When La2AlLuO6 in Pm is calculated with GGA-PBE, the volume is 16.8 Å^3/atom.
Experimentally, unstrained Cl3NiRb (P63/mmc) has a volume of 24.74 Å³/atom (diffraction). We ran r2SCAN meta-GGA on hexagonal perovskite Cl3NiRb (ε_[0001] = -1%, uniaxial) and found that its volume is 24.6 Å^3/atom.
When Mg2Sn (Fm-3m) is measured, the volume is 25.73 Å³/atom (diffraction). When antifluorite Mg2Sn in Fm-3m is calculated with PBE+rVV10L, the volume is 26.2 Å^3/atom.
When CuPt-ordered As2GaIn is calculated with MACE-MPA-0 (machine-learned potential), the volume is 26.8 Å^3/atom.
Measurements on unstrained AlN (P63mc) find a volume of 10.43 Å³/atom (diffraction). We ran GGA-PBEsol on AlN (+2.4% isotropic strain within the (0001) plane) and found that its volume is 10.8 Å^3/atom.
When Ge2SiSn in #6 (+1.5% isotropic strain within the (100) plane) is calculated with SevenNet-0 (machine-learned potential), the volume is 25.8 Å^3/atom.
When InNi2Sn in #225 (-2% isotropic strain within the (001) plane) is calculated with vdW-DF-cx, the volume is 15.1 Å^3/atom.
We ran r2SCAN meta-GGA on Pd4Se in #114 and found that its volume is 15.9 Å^3/atom.
We ran rev-vdW-DF2 on AgO3TeTl in #45 and found that its volume is 17.7 Å^3/atom.
When Cu2NiO3 in #131 (ε_[110] = +1.2%, uniaxial) is calculated with PET-MAD-S 1.6 (machine-learned potential), the volume is 10.3 Å^3/atom.
We ran PET-OMat-S (machine-learned potential) on Co3Mn3Pt2 in #115 (ε_[001] = -0.5%, uniaxial) and found that its volume is 12.6 Å^3/atom.
Experiment gives CSi (R3m) a volume of 10.33 Å³/atom (diffraction). When rock-salt CSi in #225 is calculated with GGA-PBEsol, the volume is 8.2 Å^3/atom.
Measurements on unstrained BN (F-43m) find a volume of 5.91 Å³/atom (diffraction). When w-BN in #186 (-0.75% isotropic strain within the (0001) plane) is calculated with PBE+D3(BJ), the volume is 5.8 Å^3/atom.
When PdPtTe4 in #14 (ε_[001] = -1.2%, uniaxial) is calculated with PET-OMAD-S (machine-learned potential), the volume is 23.8 Å^3/atom.
We ran MACE-MPA-0 (machine-learned potential) on IrNiSi in #216 and found that its volume is 14.3 Å^3/atom.
As measured, unstrained Se (P3221) has a volume of 27.10 Å³/atom (diffraction). We ran PBE+D3 on gray selenium (Se) (-1% isotropic strain within the (0001) plane) and found that its volume is 25.5 Å^3/atom.
When SSe3Sn2 in #166 is calculated with DFT-LDA, the volume is 24.8 Å^3/atom.
In the lab, unstrained Co6Ge6Zr (P6/mmm) shows a volume of 13.32 Å³/atom (diffraction). We ran DFT-LDA on Co6Ge6Zr in #191 (+1.5% isotropic strain within the (0001) plane) and found that its volume is 12.8 Å^3/atom.
Experiment gives Sn (I4/mmm) a volume of 29.51 Å³/atom (diffraction). We ran r2SCAN meta-GGA on bct Sn in #139 and found that its volume is 27.1 Å^3/atom.
We ran GGA-PBE on HfZr in Pm-3m (at 3 GPa) and found that its volume is 21.8 Å^3/atom.
When Al3C5Zr3 in #194 is calculated with r2SCAN meta-GGA, the volume is 12.2 Å^3/atom.
Experimentally, Cu (Fm-3m) has a volume of 11.50 Å³/atom (diffraction). When Cu is calculated with GGA-PBE, the volume is 11.8 Å^3/atom.
Experimentally, AlLaO3 (Pm-3m) has a volume of 11.08 Å³/atom (diffraction). When cubic AlLaO3 is calculated with r2SCAN meta-GGA, the volume is 10.8 Å^3/atom.
When CrF6Nb (I4/mmm) is measured, the volume is 16.22 Å³/atom (293 K, diffraction). When CrF6Nb in #139 is calculated with MACE-MPA-0+D3(BJ) (machine-learned potential), the volume is 17.9 Å^3/atom.
Experimentally, NbTe2 (C2/m) has a volume of 26.20 Å³/atom (diffraction). We ran AM05 on NbTe2 in #205 and found that its volume is 26.1 Å^3/atom.
Experiment gives unstrained PdS2 (Pbca) a volume of 18.99 Å³/atom (diffraction). We ran PBE+D3(BJ) on PdS2 in Pbca (+1.6% biaxial strain in the (010) plane) and found that its volume is 18.7 Å^3/atom.
We ran PET-OMat-S (machine-learned potential) on Al4As2PSb in #25 and found that its volume is 24.4 Å^3/atom.
We ran PET-MAD-S 1.6 (machine-learned potential) on CaHMgN in #119 and found that its volume is 13.2 Å^3/atom.
We ran PET-OMat-S (machine-learned potential) on HfO8Zr3 in #25 (+0.8% isotropic strain within the (100) plane) and found that its volume is 11.6 Å^3/atom.
We ran Stillinger-Weber (force field) on HgTe6Zn5 in #8 (-1% isotropic strain within the (100) plane) and found that its volume is 28.9 Å^3/atom.
We ran DFT-LDA on C5GeSn6 in #156 (under 4 GPa) and found that its volume is 16.6 Å^3/atom.
When GeSi4Sn in #44 is calculated with GGA-PBEsol, the volume is 22.6 Å^3/atom.